First-principles data

crystal & symmetry & case & method & result & experimental value \\
\hline
cubic NiP$_{2}$ & Pa$\bar{3}$ & - & GGA-PBEsol & VRH shear modulus G 103.1 GPa; E$_{Hill}$ 256.1 GPa; second-order elastic constant C$_{11}$ 374.4 GPa; second-order elastic constant C$_{12}$ 60.67 GPa; second-order elastic constant C$_{44}$ 77.41 GPa; Poisson's ratio (Voigt–Reuss–Hill average) 0.242 & - \\
KRbBr$_{2}$ & P4/mmm & - & GGA-PBEsol & VRH shear modulus G 7.44 GPa; E$_{Hill}$ 19.08 GPa; max. Γ phonon freq. (computed cell) 104.7 cm^-1; mixing energy relative to KBr and RbBr in the Fm$\bar{3}$m structure 7.007 meV atom⁻¹; Poisson's ratio (Voigt–Reuss–Hill average) 0.283; polycrystalline longitudinal sound velocity 2.806 km s⁻¹ & - \\
PbMg$_{4}$Ge & P4/mmm & - & GGA-PBEsol & VRH shear modulus G 31.68 GPa; E$_{Hill}$ 77.16 GPa; max. Γ phonon freq. (computed cell) 306.0 cm^-1; mixing energy relative to Mg$_{2}$Pb and Mg$_{2}$Ge in the Fm$\bar{3}$m structure 20.7 meV atom⁻¹; Poisson's ratio (Voigt–Reuss–Hill average) 0.218; polycrystalline longitudinal sound velocity 4.483 km s⁻¹ & - \\
Ru3Ag & P4/mmm & - & MACE-MPA-0 (machine-learned potential) & VRH shear modulus G 88.08 GPa; E$_{Hill}$ 226.9 GPa; second-order elastic constant C$_{11}$ 369.5 GPa; second-order elastic constant C$_{12}$ 80.77 GPa; second-order elastic constant C$_{13}$ 125.4 GPa; second-order elastic constant C$_{33}$ 225.9 GPa & - \\
Li2O & Fm-3m & - & GGA-PBEsol & VRH shear modulus G 72.55 GPa; E$_{Hill}$ 169.2 GPa; second-order elastic constant C$_{11}$ 209.8 GPa; second-order elastic constant C$_{12}$ 21.64 GPa; second-order elastic constant C$_{44}$ 60.92 GPa & Young's modulus 140 GPa (ceramic), C11 216 GPa, C12 25 GPa, C44 59 GPa (300 K, inelastic neutron scattering) \\
Al3P2As & I-4m2 & - & GFN1-xTB (tight binding) & VRH shear modulus G 34.81 GPa; E$_{Hill}$ 89.41 GPa; second-order elastic constant C$_{11}$ 123.9 GPa; second-order elastic constant C$_{12}$ 29.94 GPa; second-order elastic constant C$_{13}$ 53.88 GPa; second-order elastic constant C$_{33}$ 98.94 GPa & - \\
rock-salt MgSe & Fm-3m & - & GGA-PBEsol & VRH shear modulus G 44.55 GPa; E$_{Hill}$ 109.0 GPa; second-order elastic constant C$_{11}$ 127.8 GPa; second-order elastic constant C$_{12}$ 34.34 GPa; second-order elastic constant C$_{44}$ 43.14 GPa; max. Γ phonon freq. (computed cell) 223.0 cm^-1 & - \\
Cu3InGa2O6 & C2/m & - & PET-OMAD-S (machine-learned potential) & VRH shear modulus G 53.13 GPa; E$_{Hill}$ 142.6 GPa; max. Γ phonon freq. (computed cell) 679.7 cm^-1; mixing energy relative to CuGaO$_{2}$ and CuInO$_{2}$ in the R$\bar{3}$m structure 14.19 meV atom⁻¹; Poisson's ratio (Voigt–Reuss–Hill average) 0.342; polycrystalline longitudinal sound velocity 5.900 km s⁻¹ & - \\
w-BN & - & - & GGA-PBEsol & VRH shear modulus G 389.5 GPa; E$_{Hill}$ 875.0 GPa; second-order elastic constant C$_{11}$ 951.0 GPa; second-order elastic constant C$_{12}$ 139.8 GPa; second-order elastic constant C$_{13}$ 62.17 GPa & BN (cubic, F-43m): shear modulus 405 GPa (polycrystal, 298 K); BN (α, P63/mmc): Young's modulus 33.73 GPa (ceramic, 298 K, hot-pressed, perpendicular to pressing direction) \\
NaCl-type KI & - & - & GGA-PBEsol & VRH shear modulus G 6.08 GPa; E$_{Hill}$ 15.63 GPa; second-order elastic constant C$_{11}$ 29.61 GPa; second-order elastic constant C$_{12}$ 3.45 GPa; second-order elastic constant C$_{44}$ 3.43 GPa; Poisson's ratio (Voigt–Reuss–Hill average) 0.286 & shear modulus 5.91 GPa (rock salt, single crystal, 300 K, Hill average of single-crystal constants, ultrasonic pulse), Young's modulus 15 GPa (polycrystal, 298 K), C11 27 GPa (single crystal, 298 K), C12 4.3 GPa (adiabatic), C44 3.64 GPa (cubic, single crystal, 300 K), Poisson's ratio 0.29 (isotropic average of measured elastic constants) \\
tetragonal MoSrO$_{4}$ & - & - & PET-OMAD-S (machine-learned potential) & VRH shear modulus G 32.34 GPa; E$_{Hill}$ 83.96 GPa; second-order elastic constant C$_{11}$ 115.9 GPa; second-order elastic constant C$_{12}$ 60.38 GPa; second-order elastic constant C$_{13}$ 44.05 GPa; second-order elastic constant C$_{33}$ 99.98 GPa & shear modulus 36.37 GPa (298 K, Hill average from single-crystal elastic constants, ultrasonic pulse), Young's modulus 87 GPa, C11 119 GPa (ultrasound velocities), C12 59.9 GPa (tetragonal), C13 44.4 GPa (tetragonal), C33 104 GPa (tetragonal, single crystal, 298 K) \\
CaCl2 & Fm-3m & - & GGA-PBEsol & VRH shear modulus G 14.90 GPa; E$_{Hill}$ 40.12 GPa; second-order elastic constant C$_{11}$ 95.13 GPa; second-order elastic constant C$_{12}$ 17.73 GPa; second-order elastic constant C$_{44}$ 6.85 GPa & - \\
ferroelectric LiNbO3 & R3c & - & PET-OMAD-S (machine-learned potential) & VRH shear modulus G 68.33 GPa; E$_{Hill}$ 169.9 GPa; second-order elastic constant C$_{11}$ 199.9 GPa; second-order elastic constant C$_{12}$ 48.20 GPa; second-order elastic constant C$_{13}$ 68.83 GPa; second-order elastic constant C$_{33}$ 225.0 GPa & shear modulus 68 GPa, Young's modulus 170 GPa, C11 200 GPa (trigonal, single crystal, 298 K, adiabatic), C12 54.7 GPa (trigonal ferroelectric, point group 3m, single crystal, 298 K, impedance spectroscopy resonance), C13 75 GPa (single crystal), C33 242 GPa (single crystal, 298 K) \\
chalcopyrite AgGaSe2 & I-42d & - & PET-OMAD-S (machine-learned potential) & VRH shear modulus G 15.43 GPa; E$_{Hill}$ 42.44 GPa; second-order elastic constant C$_{11}$ 73.38 GPa; second-order elastic constant C$_{12}$ 52.82 GPa; second-order elastic constant C$_{13}$ 48.86 GPa; second-order elastic constant C$_{33}$ 65.52 GPa & C11 80.1 GPa (inelastic neutron scattering), C12 51.6 GPa (inelastic neutron scattering), C13 52.6 GPa (inelastic neutron scattering), C33 70.7 GPa (inelastic neutron scattering) \\
ScGaN2 & R-3m & - & GGA-PBEsol & VRH shear modulus G 106.1 GPa; E$_{Hill}$ 274.2 GPa; second-order elastic constant C$_{11}$ 430.0 GPa; second-order elastic constant C$_{12}$ 137.5 GPa; second-order elastic constant C$_{13}$ 103.7 GPa & - \\
Al$_{3}$NP$_{2}$ & Imm2 & - & PET-OMat-S (machine-learned potential) & VRH shear modulus G 56.77 GPa; E$_{Hill}$ 143.4 GPa; Poisson's ratio (Voigt–Reuss–Hill average) 0.263; empirical Vickers hardness estimate 8.573 GPa; polycrystalline longitudinal sound velocity 8.252 km s⁻¹; polycrystalline shear wave velocity 4.682 km s⁻¹ & - \\
A15 SnV$_{3}$ & - & - & PET-OMAD-S (machine-learned potential) & VRH shear modulus G 41.82 GPa; E$_{Hill}$ 115.6 GPa; second-order elastic constant C$_{11}$ 240.3 GPa; second-order elastic constant C$_{12}$ 125.6 GPa; second-order elastic constant C$_{44}$ 33.78 GPa; Poisson's ratio (Voigt–Reuss–Hill average) 0.382 & - \\
rock-salt RbI & Fm-3m & - & PET-OMAD-S (machine-learned potential) & VRH shear modulus G 4.97 GPa; E$_{Hill}$ 12.95 GPa; second-order elastic constant C$_{11}$ 25.89 GPa; second-order elastic constant C$_{12}$ 3.56 GPa; second-order elastic constant C$_{44}$ 2.68 GPa; max. Γ phonon freq. (computed cell) 73.49 cm^-1 & shear modulus 5.03 GPa (NaCl structure, polycrystal, 298 K, Voigt-Reuss-Hill average of single-crystal constants, from single-crystal elastic constants), Young's modulus 13.04 GPa (NaCl structure, polycrystal, 298 K, Voigt-Reuss-Hill average of single-crystal constants, from single-crystal elastic constants), C11 25.6 GPa (rock-salt, single crystal, 300 K), C12 3.776 GPa (NaCl type, single crystal, 298 K), C44 2.81 GPa (rock salt, single crystal) \\
Mg$_{2}$SiGeO$_{6}$ & R3 & - & PET-OMAD-S (machine-learned potential) & VRH shear modulus G 107.6 GPa; E$_{Hill}$ 270.1 GPa; max. Γ phonon freq. (computed cell) 726.1 cm^-1; mixing energy relative to MgGeO$_{3}$ and MgSiO$_{3}$ in the R$\bar{3}$ structure 6.480 meV atom⁻¹; Poisson's ratio (Voigt–Reuss–Hill average) 0.255; polycrystalline longitudinal sound velocity 8.651 km s⁻¹ & - \\
Ta$_{2}$NbCN$_{2}$ & P$\bar{6}$m2 & - & PET-OMat-S (machine-learned potential) & VRH shear modulus G 195.2 GPa; E$_{Hill}$ 484.4 GPa; second-order elastic constant C$_{11}$ 558.1 GPa; second-order elastic constant C$_{12}$ 166.1 GPa; second-order elastic constant C$_{13}$ 163.1 GPa; second-order elastic constant C$_{33}$ 723.4 GPa & - \\
calcite-type GaBO3 & R-3c & - & PET-OMat-S (machine-learned potential) & VRH shear modulus G 96.23 GPa; E$_{Hill}$ 244.4 GPa; second-order elastic constant C$_{11}$ 399.8 GPa; second-order elastic constant C$_{12}$ 141.3 GPa; second-order elastic constant C$_{13}$ 81.64 GPa; second-order elastic constant C$_{33}$ 248.6 GPa & - \\
TaAs$_{2}$ & I4/mmm & - & MACE-MPA-0 (machine-learned potential) & VRH shear modulus G 97.15 GPa; E$_{Hill}$ 241.1 GPa; second-order elastic constant C$_{11}$ 332.7 GPa; second-order elastic constant C$_{12}$ 160.9 GPa; second-order elastic constant C$_{13}$ 87.02 GPa; second-order elastic constant C$_{33}$ 171.9 GPa & - \\
ZnBeS$_{2}$ & P3m1 & - & SevenNet-0 (machine-learned potential) & VRH shear modulus G 35.85 GPa; E$_{Hill}$ 92.91 GPa; second-order elastic constant C$_{11}$ 122.5 GPa; second-order elastic constant C$_{12}$ 54.05 GPa; second-order elastic constant C$_{13}$ 44.04 GPa; second-order elastic constant C$_{33}$ 154.6 GPa & - \\
pyrite FeS2 & Pa-3 & - & GGA-PBEsol & VRH shear modulus G 151.8 GPa; E$_{Hill}$ 356.7 GPa; second-order elastic constant C$_{11}$ 455.6 GPa; second-order elastic constant C$_{12}$ 46.28 GPa; second-order elastic constant C$_{44}$ 124.1 GPa & shear modulus 125.7 GPa (pyrite, single crystal, 298 K), Young's modulus 299.9 GPa (pyrite), C11 361 GPa (pyrite, single crystal, 298 K), C12 31 GPa (pyrite, single crystal, 298 K), C44 105.2 GPa (pyrite, single crystal, 298 K) \\
HfSnO$_{4}$ & Cmmm & - & GGA-PBEsol & VRH shear modulus G 96.12 GPa; E$_{Hill}$ 249.7 GPa; Poisson's ratio (Voigt–Reuss–Hill average) 0.299; polycrystalline longitudinal sound velocity 6.437 km s⁻¹; polycrystalline shear wave velocity 3.448 km s⁻¹ & - \\
Al$_{2}$RuCo & P4/mmm & 1/1 superlattice & GGA-PBE & VRH shear modulus G 109.3 GPa; E$_{Hill}$ 275.0 GPa; Drude plasma energy ħω_p averaged over directions 5.051 eV; basal-plane Drude plasma energy ħω_p 5.202 eV; c-axis Drude plasma frequency 4.733 eV; directionally averaged resistivity–mean free path product 10.04 10⁻¹⁶ Ω m² & - \\
Zn$_{2}$SrAs$_{2}$ & P$\bar{3}$m1 & constrained to the SrZn$_{2}$Sb$_{2}$ lattice & GGA-PBE & VRH shear modulus G 19.10 GPa; E$_{Hill}$ 43.51 GPa; second-order elastic constant C$_{11}$ 46.67 GPa; second-order elastic constant C$_{12}$ 3.46 GPa; second-order elastic constant C$_{13}$ 7.48 GPa; second-order elastic constant C$_{33}$ 51.18 GPa & - \\
NiRuSi$_{2}$ & P4/mmm & - & PET-OMat-S (machine-learned potential) & VRH shear modulus G 65.85 GPa; E$_{Hill}$ 178.7 GPa; second-order elastic constant C$_{11}$ 298.6 GPa; second-order elastic constant C$_{12}$ 141.9 GPa; second-order elastic constant C$_{13}$ 173.9 GPa; second-order elastic constant C$_{33}$ 302.2 GPa & - \\
Tl$_{3}$Ca & Pm$\bar{3}$m & - & PET-OMAD-S (machine-learned potential) & VRH shear modulus G 15.71 GPa; E$_{Hill}$ 41.29 GPa; second-order elastic constant C$_{11}$ 52.00 GPa; second-order elastic constant C$_{12}$ 29.67 GPa; second-order elastic constant C$_{44}$ 19.74 GPa; Poisson's ratio (Voigt–Reuss–Hill average) 0.315 & - \\
Hg$_{3}$CdS$_{4}$ & P$\bar{4}$3m & - & PET-OMAD-S (machine-learned potential) & VRH shear modulus G 14.79 GPa; E$_{Hill}$ 40.95 GPa; max. Γ phonon freq. (computed cell) 274.5 cm^-1; mixing energy relative to HgS and CdS in the F$\bar{4}$3m structure 2.313 meV atom⁻¹; Poisson's ratio (Voigt–Reuss–Hill average) 0.384; polycrystalline longitudinal sound velocity 3.365 km s⁻¹ & - \\
SnAuLi$_{2}$ & F$\bar{4}$3m & - & PET-OMAD-S (machine-learned potential) & VRH shear modulus G 24.19 GPa; E$_{Hill}$ 64.36 GPa; second-order elastic constant C$_{11}$ 73.29 GPa; second-order elastic constant C$_{12}$ 58.03 GPa; second-order elastic constant C$_{44}$ 49.72 GPa; Poisson's ratio (Voigt–Reuss–Hill average) 0.330 & - \\
YTaSe4 & P2/c & - & PET-OMAD-S (machine-learned potential) & VRH shear modulus G 23.01 GPa; E$_{Hill}$ 61.71 GPa; Poisson's ratio (Voigt–Reuss–Hill average) 0.341; polycrystalline longitudinal sound velocity 3.770 km s⁻¹; polycrystalline shear wave velocity 1.853 km s⁻¹; Debye temperature derived from elastic moduli 214.2 K & - \\